Simulation summary

[r²SCAN+SOC] cubic TiV2Ru (110) surface [F-43m], 4.2 Å film: density of states N(E) averaged over approximately E_F ± 0.2 eV = 1.226 states/eV per atom
[DFT-PBEsol] monoclinic PdCuTe4 [P2/m] (remark: doubtful: this method may have relaxed the cell to another structure than the given one): density of states N(E) averaged over approximately E_F ± 0.4 eV = 0.547 states/eV per atom
[PET-MAD-S 1.6 (machine-learned potential)] Mg2La3Au3Sn [Amm2], Zn substituting for Mg, 1 in 8: substitution energy E_sub = 0.23 eV
[HLE16] kesterite-type Cu2ZnGeS4, point defect Se_{Cu} (site 2 of 2), 1 in 8: calculated largest energy gap near the Fermi level = 0.889 eV, calculated gap between the highest occupied and lowest unoccupied levels = 0.214 eV [lab value: undoped Cu2ZnGeS4 (I-4): band gap = 2.25 eV (single crystal, spectroscopic ellipsometry at room temperature)]
[DFT-HSE06] orthorhombic ordered Mg0.5Cd0.5Zr3 [Cmmm] (remark: doubtful: it includes the strain energy of another functional's geometry): excess enthalpy over a mechanical mixture of I4/mmm MgZr3 and I4/mmm CdZr3 = 2.828 meV atom⁻¹
[DFT-PBEsol] Si2GeSn [P1], neutral Ge-on-Si antisite (next to 3 Ge and 1 Sn), 32-atom cell, from the pure elements: formation energy = -0.11 eV
[DFT-PBEsol] PuOBr [P4/nmm], (100) surface, 10.1 Å film: largest local magnetic moment (spin contribution) = 4.291 μB
[WC] PdNiSn2 [P-3m1], (11-20) surface, 8.0 Å film (remark: doubtful: it includes the strain energy of another functional's geometry): γ_surf = 1.28 J m⁻²